First-principles data

r2SCAN+U gives Ra2AmWO6 in Fm-3m an atomic volume of 16.1 A^3/atom.
r2SCAN+U predicts that olivine NiLiPO4 has an atomic volume of 9.8 A^3/atom. When NiLiPO4 (Pnma) is measured, the volume is 9.81 Å³/atom (diffraction).
r2SCAN gives In2Ni4La2Ca in C2/m, #12 an atomic volume of 21.2 A^3/atom.
r2SCAN gives Ga2Au3Ag3 in Cmcm, #63 an atomic volume of 17.8 A^3/atom.
r2SCAN gives PtNi4V5 in P4/mmm, #123 an atomic volume of 12.3 A^3/atom.
r2SCAN gives Fe2Ni3Rh4 in C2/m an atomic volume of 12.6 A^3/atom.
r2SCAN gives Pt7ZrSr2Ge3 in I-4m2, #119 an atomic volume of 19.1 A^3/atom.
r2SCAN gives MnAl2 in Cmmm an atomic volume of 14.3 A^3/atom.